Calculated properties

With LAK on r2SCAN geometries, we obtain for a Zn atom (bonded to 4 O; 2.78 Å from the defect) at interstitial H (charge -1; as H on metal; nearest metals Zn at 1.7 Å, In at 1.8 Å, Zn at 2.7 Å, Zn at 2.8 Å and Zn at 2.8 Å) in amorphous indium zinc oxide with an atomic In:Zn ratio of 1:1 (remark: such values missed their lab check; a learned potential made the glass; usually not the lowest form at this charge) a zinc-67 quadrupolar coupling C_Q of 23.2 MHz.

With RPBE, we obtain for Co(0001) with a single Co adatom a minimum adatom–Co distance at the TS of the lowest-barrier hop of 2.23 angstrom, an adatom height at the transition state of the easiest hop, relative to the clean surface's outermost atom of 1.75 angstrom, a q_Bader(TS), lowest-barrier hop of 0.06 e and an abs(m_s) of the adatom from Hirshfeld partitioning, saddle point of the lowest-barrier hop of 2.19 μB.

With rev-vdW-DF2, we obtain for an adlayer of OH on Ni(111) (0.85 nm² cell) (remark: not checked against measurements; the surface itself rearranges) a mean formation energy per adsorbate at 11.8 per nm², against H2O(g) and H2(g) of -0.06 eV.

With rev-vdW-DF2, we obtain for rock-salt tantalum monocarbide (remark: not checked against measurements) a formation energy per atom of -0.66 eV/atom. Experimentally, TaC (Fm-3m) has a formation enthalpy of -144.1 kJ/mol, or -0.7467 eV/atom (compiled thermochemical value).

Calculations on an In atom (with a share of the trapped electrons; neighbours O at 2.12, 2.14, 2.23 and 2.33 Å; nearest metal Zn at 2.57 Å; 2.33 Å from the defect) at interstitial H (charge -1; as a hydroxyl; nearest metals In at 2.3 Å, Zn at 2.4 Å, In at 2.6 Å, In at 2.7 Å and In at 3.4 Å) in In-Ga-Zn oxide (amorphous, 4:1:1 metal atomic ratio) with HSE06 on r2SCAN geometries (remark: such values missed their lab check, which had only other elements; a learned potential made the glass; it may ionize in a larger cell; metals trap two of the electrons, and in HSE06 such forms are almost never as stable as charge +1; includes a lasting rearrangement of the glass) yield a ¹¹⁵In NMR quadrupolar coupling parameter C_Q of -233 MHz and an electric field gradient asymmetry parameter of 0.74.

With PBEsol on HSE06 geometries, we obtain for a vacancy of O in ZrSiO4 (space group I41/amd) (charge -1, spin 1/2, about Cs symmetry, nucleus: O with 1 Si at 1.61 Å and 2 Zr at 2.21 to 2.26 Å, 2.26 Å from the atom with the most spin) (remark: the sign means little, as η is near 1) an eQV_zz/h at the ¹⁷O nucleus of 2.53 MHz.

Calculations on the reaction Ta-O + NH3 → Ta-NH2 + H-O of one molecule with one Ta-O bond in Ta2O5 in the amorphous state (one typical bond, r = 2.07 Å, θ(Ta–O–Ta) = 106°/106° to it, nearest neighbors of attacked Ta: 6 O, of leaving O: 3 Ta) with PBE0-D3(BJ) on r2SCAN+rVV10 geometries (remark: the same calculation in r2SCAN+rVV10 missed its lab check on reaction energies; a learned potential made the glass; other bonds change too; the search is unsure in glasses with a metal; the attacked bond doesn't fully break) yield a product-state energy with the free molecule plus empty glass as the zero of energy (negative = more stable) of 1.39 eV.

Calculations on the reaction MoI3(g) + e⁻ → MoI2⁺(g) + I⁻(g) + e⁻ with B2GP-PLYP-D3(BJ)//ωB97X-D3(BJ) (remark: not checked against measurements) yield a 0 K thermochemical threshold energy of 7.82 eV.

With LAK with a full core hole on r2SCAN geometries, we obtain for an O atom (neighbours In at 2.17 Å (which has 4 O), In at 2.20 Å (6 O), In at 2.21 Å (5 O), In at 2.42 Å (5 O); 2.63 Å from the defect) at an O vacancy (charge 0; the missing O was bonded to 3 In; nearest metals In at 1.8 Å, In at 2.2 Å, In at 2.3 Å, In at 2.8 Å and Ga at 3.8 Å) in amorphous indium gallium oxide with an atomic In:Ga ratio of 3:1 (1 eV broadening applied, energy calibrant: measured ZnO peak) (remark: not checked against measurements; a learned potential made the glass) an O K-edge σ_abs at peak 1 of 5 of 0.91 Mb, a peak absorption cross section at the oxygen K edge (2nd peak out of 5) of 0.69 Mb, an O K-edge absorption cross section at the 3rd of 5 peaks of 0.65 Mb, a cross section at the 4th of 5 maxima in the O K-edge XANES of 0.45 Mb and a cross section at the 5th of 5 maxima in the O K-edge XANES of 0.35 Mb.

With r2SCAN with spin–orbit coupling, we obtain for LaNi4Si (space group Cmmm, no. 65) (DFT-r2SCAN optimised structure, c_0 < a_0 < b_0) a specific Sharvin conductance, (001) plane of 0.595 ×10¹⁵ S/m², a specific Sharvin conductance, (100) plane of 0.488 ×10¹⁵ S/m², a specific Sharvin conductance, (010) plane of 0.664 ×10¹⁵ S/m², a specific Sharvin conductance, (110) plane of 0.551 ×10¹⁵ S/m², a specific Sharvin conductance, (101) plane of 0.556 ×10¹⁵ S/m² and a specific Sharvin conductance, (011) plane of 0.633 ×10¹⁵ S/m².

With HISS + transition-state theory with a kT/h prefactor, we obtain for ordinary oxygen site in the vicinity of the interface of amorphous Al2O3 on amorphous InGaZn4O7 (0.4 Å into the amorphous Al2O3 from interface 2, total charge +1, reaction: O-H → H on another O, sought towards the channel's middle) (remark: one path at one site in one model; not checked against measurements) a log₁₀ of the forward reaction rate (s⁻¹) including zero-point energy at 125 °C of 10.2, a log₁₀ of the forward reaction rate (s⁻¹) including zero-point energy at 400 °C of 11.6, a zero-point-corrected log10 of the reverse reaction rate in s⁻¹ at 125 °C of 5.6 and a zero-point-corrected log10 of the reverse reaction rate in s⁻¹ at 400 °C of 8.8.

With r2SCAN with spin–orbit coupling, we obtain for Na2CdSn (space group P63/mmc, no. 194) (after r2SCAN structural relaxation) (remark: its Fermi surface is small, so slight doping could change this greatly) a specific Sharvin conductance, (0001) plane of 0.0136 ×10¹⁵ S/m², a specific Sharvin conductance, (10-10) plane of 0.0393 ×10¹⁵ S/m², a specific Sharvin conductance, (11-20) plane of 0.0395 ×10¹⁵ S/m² and a specific Sharvin conductance, (10-11) plane of 0.0369 ×10¹⁵ S/m².

Calculations on oxygen atom transfer between MoCl4 and N2O to give MoOCl4 and N2 in the gas phase with r2SCAN-D4//ωB97X-D3(BJ) (remark: the same calculation in ωB97M-V missed its lab check on activation energies; spin-contaminated) yield a ΔH‡ (298 K, singlet path, vs. separated reactants) of 93.3 kJ/mol.

With RPA@PBEsol//r2SCAN+rVV10, we obtain for the reaction 1/2 H2(g) → H(surface) on H-adsorbed InP(110) (θ = 12.2 H/nm², initially adsorbate-free surface) (1.47 nm² surface cell) (remark: r2SCAN+rVV10 missed its lab check on metals; a rebuilt layer, which a real surface needn't reach) a ΔE_r averaged over coverage from 0 to this value of 0.04 eV.

Calculations on the gas-phase dissociative electron attachment e⁻ + AlMe2(iBu) → AlMe(iBu) + CH3⁻ with B2GP-PLYP-D3(BJ)//ωB97X-D3(BJ) (remark: not checked against measurements) yield a 0 K thermochemical threshold energy of 3.50 eV.

With r²SCAN, we obtain for an N dangling bond (backed by three Si) near the interface of Si3N4 on Si(111) (5.2 Å into the amorphous Si3N4 from interface 1, total charge 0, reaction: N• + H2 → N-H + H) (remark: one path at one site in one model; not checked against measurements) an energy of the transition state relative to the neutral passivated site alone and a free H atom of 0.21 eV and an energy of the final state relative to the neutral passivated site alone and a free H atom of 0.03 eV.

Calculations on a Ga atom (bonded to 5 O at 1.86 to 2.09 Å) in In-Ga-Zn oxide (amorphous, 1:2:1 metal atomic ratio) (melt-quench model no. 1, without defects) with HSE06 on r2SCAN geometries (remark: such values missed their lab check; a learned potential made the glass) yield a nuclear quadrupole coupling constant C_Q of ⁷¹Ga of 24.1 MHz.

Calculations on single In atom on free-standing ML 1H-WSe2 with an in-plane Se divacancy, both vacancies in the top face at adjacent sites with rev-vdW-DF2 on r2SCAN+rVV10 geometries (remark: not checked against measurements) yield a through-layer migration barrier for an atom landing on the upper face, relative to its landing site of 4.69 eV and a ΔE‡ for upward passage through the sheet, relative to the landing site on the lower face of 3.95 eV.

With ωB97X-D3(BJ), we obtain for the transition state of the gas-phase reaction Si(CH3)3(N(CH3)2) + Si(NH2)4 → Si(CH3)3(NH2) + Si(NH2)3(N(CH3)2) (singlet path, step 1 of 2; second reactant: a molecular model of an amino group; surface modeled: silicon nitride) an imaginary frequency magnitude of 157 cm-1 and a sum of Hirshfeld atomic charges Σq over the fragment from reactant 1 of 0.04 e.

With rev-vdW-DF2, we obtain for CH3OH(ads) on Rh(111) with an initial acetylacetonate coverage of 1.9 per nm² (1.57 nm² cell, acac: acetylacetonate) (remark: this method missed its lab check on clean surfaces) an adsorption energy E_ads (negative = bound) of -0.95 eV.

With HSE, we obtain for substitutional F at the O site in a-InGaZnO with In:Ga:Zn = 2:3:1 (in place of an O atom that was bonded to Ga at 1.85 and 2.02 Å and In at 2.09 Å, Fermi level at the bottom of the conduction band, with 1/2 F2 and 1/2 O2 as references) (remark: a learned potential made the glass; not checked against measurements; one site in one model) a formation energy in charge state +1 of -1.56 eV and a formation energy in charge state -1 of 0.95 eV.

Calculations on the reaction Br(g) → Br(surface) on Pt(111) surface carrying 3.7 adsorbed bromine atoms per nm², with no termination before adsorption (0.80 nm² surface cell) with r2SCAN+rVV10 (remark: this method missed its lab check; r2SCAN+rVV10's magnetism here may be an artefact) yield a ΔE_r averaged over coverage from 0 to this value of -2.85 eV.

With r2SCAN+rVV10, we obtain for the 10-cation-layer rutile (P42/mnm) GeO2(001) slab in vacuum (clean slab) (remark: not checked against measurements) an average nearest-neighbour bond length in cation plane 1 counted inwards from the surface (mean of upper and lower faces) of 1.791 angstrom, an average nearest-neighbour bond length in cation plane 2 counted inwards from the surface (mean of upper and lower faces) of 1.933 angstrom, an average nearest-neighbour bond length in cation plane 3 counted inwards from the surface (mean of upper and lower faces) of 1.887 angstrom, an average nearest-neighbour bond length in cation plane 4 counted inwards from the surface (mean of upper and lower faces) of 1.893 angstrom and an average nearest-neighbour bond length in cation plane 5 counted inwards from the surface (mean of upper and lower faces) of 1.886 angstrom.

With CCSD(T)//ωB97X-D3(BJ), we obtain for gas-phase negative ion formation via e⁻ + PH(NH2) → P(NH2)⁻ + H (remark: not checked against measurements; a structure keeps a stray imaginary mode) a 0 K thermochemical threshold energy of 2.64 eV.